Simulation summary

When a (100)-oriented surface of tetragonal plutonium oxybromide (PuOBr) in #129 (thickness t = 10.1 Å) is calculated with HSEsol, the total magnetic moment per atom is 1.67 μB per atom.
We ran r²SCAN+rVV10 on a (0001)-oriented surface of hexagonal CoAl<sub>3</sub> in #194 (thickness t = 3.7 Å) and found that its total magnetic moment per atom is 0.16 μB per atom.
When tetragonal KNaLiNiO<sub>2</sub> in #119 is calculated with HSE06, the total magnetic moment per atom is 0.17 μB per atom.
When trigonal SrFeRuO<sub>6</sub> in #149 is calculated with PBEsol (remark: doubtful), the total magnetic moment per atom is 0.00 μB per atom.
When a (100)-oriented surface of triclinic Mn<sub>2</sub>Fe<sub>5</sub> in #2 (thickness t = 8.7 Å) is calculated with r²SCAN, the total magnetic moment per atom is 3.14 μB per atom.
We ran HSE06 on a (11-20)-oriented surface of rhombohedral YFeGe<sub>2</sub> in #166 (thickness t = 8.0 Å) (remark: not the ground state) and found that its total magnetic moment per atom is 0.65 μB per atom.
When a (10-10) film of AgTl2VCl6 (about 12 Å thick (on the ordered crystal's own axes), with I for the outermost Cl) is calculated with HSE06, the total magnetic moment per atom is 0.20 μB per atom.
When a (11-20)-oriented surface of hexagonal Cr<sub>4</sub>ZnC<sub>2</sub>P in #187 (thickness t = 5.7 Å) is calculated with r²SCAN (remark: doubtful), the total magnetic moment per atom is 0.63 μB per atom.
When trigonal LaIrRhO<sub>6</sub> in #149 is calculated with HSE06 (remark: not the ground state), the total magnetic moment per atom is 0.33 μB per atom.
We ran r²SCAN+rVV10 on CoAlF6(10-10) in R-3 (4.3 Å film) and found that its total magnetic moment per atom is 0.50 μB per atom.
When a (100)-oriented surface of tetragonal CaIrFeGe<sub>2</sub> in #119 (thickness t = 6.1 Å) is calculated with SOGGA, the total magnetic moment per atom is 0.44 μB per atom.
We ran r²SCAN on cubic Cs<sub>2</sub>NaCrF<sub>6</sub> in #225 and found that its total magnetic moment per atom is 0.30 μB per atom.
When Fe2MnGeN in I4/mcm is calculated with r²SCAN (remark: not the ground state), the total magnetic moment per atom is 1.66 μB per atom.
When a (010)-oriented surface of orthorhombic MnPt<sub>6</sub>Zn<sub>5</sub> in #65 (thickness t = 6.0 Å) is calculated with PBEsol (remark: not the ground state), the total magnetic moment per atom is 0.38 μB per atom.
We ran PBEsol+SOC on monoclinic Cs<sub>4</sub>RhO<sub>4</sub> in #12 and found that its total magnetic moment per atom is 0.33 μB per atom.
When a (101)-oriented surface of tetragonal Fe<sub>4</sub>Rh<sub>5</sub>Cu in #123 (thickness t = 11.7 Å) is calculated with HSE06, the total magnetic moment per atom is 1.92 μB per atom.
We ran HSE06 on a (010)-oriented surface of orthorhombic MnRhP in #62 (thickness t = 7.2 Å) (remark: doubtful: the result may owe much to the strain of another method's geometry) and found that its total magnetic moment per atom is 1.23 μB per atom.
We ran SOGGA on Mn4Al3GaGe4 in I4mm and found that its total magnetic moment per atom is 0.56 μB per atom.
When a (101)-oriented surface of tetragonal BaFe<sub>2</sub>Si<sub>2</sub> in #139 (thickness t = 11.4 Å) is calculated with HISS, the total magnetic moment per atom is 0.93 μB per atom.
We ran r²SCAN on a (11-20)-oriented surface of trigonal Ru<sub>3</sub>Co<sub>2</sub>Ni in #156 (thickness t = 5.3 Å) (remark: doubtful) and found that its total magnetic moment per atom is 0.90 μB per atom.
When a (101) film of Ti<sub>3</sub>TaMn<sub>2</sub> (thickness t ≈ 11 Å (ordered-cell indices)) is calculated with LDA, the total magnetic moment per atom is 0.17 μB per atom.
When a (10-10) film of Zr<sub>3</sub>Mn<sub>3</sub>Ge<sub>2</sub>Si (~11 Å thick, indexed on the ordered crystal's axes, outermost Ge replaced by Pb) is calculated with r²SCAN, the total magnetic moment per atom is 0.80 μB per atom.
We ran PBEsol on orthorhombic Na<sub>2</sub>ZnFeF<sub>6</sub> in #38 and found that its total magnetic moment per atom is 0.40 μB per atom.
We ran HSE06 on a (100)-oriented surface of tetragonal Co<sub>2</sub>PtPd in #129 (thickness t = 6.6 Å) and found that its total magnetic moment per atom is 1.29 μB per atom.
When tetragonal lanthanum cobalt oxyphosphide (LaCoPO) in #129 is calculated with PBEsol, the total magnetic moment per atom is 0.14 μB per atom. Measurements on LaCoPO (P4/nmm) find a saturation moment per atom of 0.07375 μB (layered RMXO-type oxide, powder, dc magnetization).
When Heusler TaCo<sub>2</sub>Al is calculated with OFR2, the total magnetic moment per atom is 0.50 μB per atom. In the lab, it shows a saturation moment per atom of 0.375 μB (L2_1).
When monoclinic CoAgRu in #10 is calculated with PBEsol, the total magnetic moment per atom is 0.68 μB per atom.
We ran TASK on an atomically thin sheet of FeMoO4Cl in P4/nmm (1 layer) (remark: not the ground state) and found that its total magnetic moment per atom is 0.71 μB per atom.
When a (0001)-oriented surface of hexagonal VSn<sub>2</sub> in #180 (thickness t = 4.9 Å) is calculated with HSE12, the total magnetic moment per atom is 1.20 μB per atom.
We ran PBEsol on hexagonal Mn<sub>2</sub>Fe<sub>5</sub>Co in #187 (remark: doubtful) and found that its total magnetic moment per atom is 0.03 μB per atom.
We ran PBEsol on a (11-20)-oriented surface of rhombohedral LaFe in #166 (thickness t = 3.9 Å) and found that its total magnetic moment per atom is 0.35 μB per atom.
We ran r²SCAN on a (0001) film of Pt<sub>2</sub>Cu (thickness of about 13 Å, with substitution of the outermost Pt by Ni) (remark: doubtful) and found that its total magnetic moment per atom is 0.24 μB per atom.